First-principles data

When NaSnP [P6_3mc] is calculated with DFT (PBE), the V/N is 26.1 Å^3/atom.

When HfSnSSe3 [P3m1] (+2% biaxial strain in the (0001) plane, other dimensions held) is calculated with PBE0, the theoretical smallest direct gap is 2.622 eV.

When Cd2Zn3Se2Te3 [Cm] is calculated with Stillinger-Weber (force field), the Hill-averaged shear modulus G_H is 25.58 GPa, the Young's modulus E in the Hill approximation is 66.78 GPa, the polycrystalline Poisson's ratio ν (Hill average) is 0.305, the longitudinal wave speed c_L in a polycrystal is 4.003 km/s, the S-wave velocity of the polycrystalline material is 2.119 km/s and the θ_D^el is 232.1 K.

When gamma-MoC [P-6m2] is calculated with DFT (PBE), the V/N is 10.4 Å^3/atom.

When Fe3CoB4 [C222] is calculated with PET-OMat-S (machine-learned potential), the S-wave velocity of the polycrystalline material is 4.353 km/s and the θ_D^el is 723.6 K.

When Ga2MnSi [Fm-3m] is calculated with PET-OMat-S (machine-learned potential) (remark: not the ground state), the elastic stiffness coefficient c11 is 26.27 GPa, the elastic stiffness coefficient c12 is 91.13 GPa and the elastic stiffness coefficient c44 is -5.71 GPa.

We ran PBE+U on Ni2SiO5 [Cmc2_1] and found that its largest on-site spin moment is 1.490 Bohr magnetons.

When MgZnSe2 [Cm] is calculated with mBJ, the average electron effective mass is 0.23 m_e.

We ran PBE+D3(BJ) on ZrSnS4 [P2/m] (at 1.5 GPa) and found that its unit cell dimension a is 5.567 Å, its cell length b is 3.617 Å, its c-axis lattice parameter is 6.353 Å, its mass per unit volume is 4.392 g/cm³, its average distance from each atom to its closest neighbor is 2.545 Å and its shortest Zr–X distance (X in the first shell) is 2.544 Å.

When SnGeSb4Te8 [P2/m] is calculated with revPBE, the DOS within ~0.4 eV of E_F is 0.452 states/eV per atom.

When Sc2GaN3 [P-3m1] (on the lattice of Sc2AlN3) is calculated with SevenNet-0 (machine-learned potential), the minimum optical phonon frequency ω_min at the Γ point (imaginary modes negative) is 117.0 cm⁻¹.

We ran r2SCAN meta-GGA on HfTiSi2O8 [Pmmm] (-3% biaxial strain in the (010) plane) and found that its unit cell dimension a is 2.800 Å, its cell length b is 6.382 Å, its c-axis lattice parameter is 6.211 Å, its mass per unit volume is 6.142 g/cm³, its average distance from each atom to its closest neighbor is 1.818 Å and its shortest Ti–X distance (X in the first shell) is 1.829 Å.

We ran r2SCAN+D3(BJ)+SOC on AlBNSb [P-6m2] (remark: without LO-TO splitting) and found that its ω_max(Γ) is 956 cm⁻¹.

When NaInO2 [R-3m] (+1.6% biaxial strain in the (0001) plane) is calculated with revPBE+D3, the V/N is 13.4 Å^3/atom.

When Te [Pm-3m] (-3.6% biaxial strain in the (001) plane, other dimensions held) is calculated with DFT-LDA, the mean Fermi speed is 15.92 10⁵ m/s.

We ran PET-MAD-S 1.6 (machine-learned potential) on InScAlN3 [P3m1] and found that its formation energy is -1.13 eV atom⁻¹.

We ran r2SCAN meta-GGA on CdS [P6_3/mmc] and found that its formation energy is -0.67 eV atom⁻¹. As measured, CdS (ZnS type) has a formation enthalpy of -162 kJ/mol, or -0.84 eV/atom.

When SnGe4SeTe4 [R3m] (+1.5% uniaxial strain along [0001]) is calculated with DFT (PBEsol), the average transverse strain is -0.343 %.

When ScAl3O6 [R-3] is calculated with DFT (PBEsol) (remark: doubtful), the average electron effective mass is 2.48 m_e.

We ran PW91 on Sn2Ge2SSe3 [Pm] and found that its reciprocal of the direction-averaged inverse hole effective mass is 0.233 m_e.

We ran r2SCAN meta-GGA on InGeSbTe4 [I-4m2] (at 2 GPa) and found that its V/N is 29.9 Å^3/atom.

We ran r2SCAN+D3(BJ) on TaMo2ReS8 [P2/m] (at 3 GPa) and found that its DOS within ~0.4 eV of E_F is 0.506 states/eV per atom.

We ran DFT (PBE) on NiSi2 [Fm-3m] (-0.75% biaxial strain in the (001) plane) and found that its DOS within ~0.2 eV of E_F is 0.298 states/eV per atom, its mean Fermi speed is 6.843 10⁵ m/s, its E(ε) − E(0) is 0.497 meV per atom and its avg. in-plane stress (+ = tension) is -0.790 GPa.

When Y2PCl3 [P4/mmm] (+2% uniaxial strain along [110]) is calculated with DFT (PBEsol), the unit cell dimension a is 5.504 Å, the c-axis lattice parameter is 5.228 Å, the mass per unit volume is 3.306 g/cm³, the average distance from each atom to its closest neighbor is 2.660 Å, the shortest Y–X distance (X in the first shell) is 2.614 Å and the maximum first-shell bond length around yttrium is 2.752 Å.

When ZnS [P6_3mc] is calculated with Stillinger-Weber (force field), the V/N is 19.7 Å^3/atom. In the lab, ZnS (8-layer polytype, P63mc) shows a volume of 19.71 Å³/atom (diffraction).

When PbAl2ZrO6 [R32] (on the lattice of BaAl2ZrO6) is calculated with vdW-DF-C09, the reciprocal of the direction-averaged inverse hole effective mass is 1.380 m_e.

We ran MACE-MPA-0 (machine-learned potential) on CuInSSe [Pmm2] (-2.25% uniaxial strain along [100]) and found that its V/N is 23.4 Å^3/atom.

We ran DFT-LDA on BaAlSiH [P3m1] (+1% biaxial strain in the (0001) plane) and found that its theoretical smallest direct gap is 1.137 eV.

We ran r2SCAN+rVV10 on SnGeTe4 [Cmc2_1] and found that its V/N is 31.7 Å^3/atom.

When an isolated sheet of CdCl2 is calculated with DFT (PBEsol), the average electron effective mass is 0.47 m_e.

When HfZrSnSe6 [P3m1] (-1% biaxial strain in the (0001) plane) is calculated with PBE0@PBE, the theoretical smallest direct gap is 2.314 eV.

When PtAgCu4 [Pm] (-0.5% biaxial strain in the (001) plane) is calculated with DFT (PBEsol), the unit cell dimension a is 4.402 Å, the cell length b is 2.724 Å, the c-axis lattice parameter is 6.441 Å, the mass per unit volume is 12.03 g/cm³, the average distance from each atom to its closest neighbor is 2.540 Å and the shortest Pt–X distance (X in the first shell) is 2.578 Å.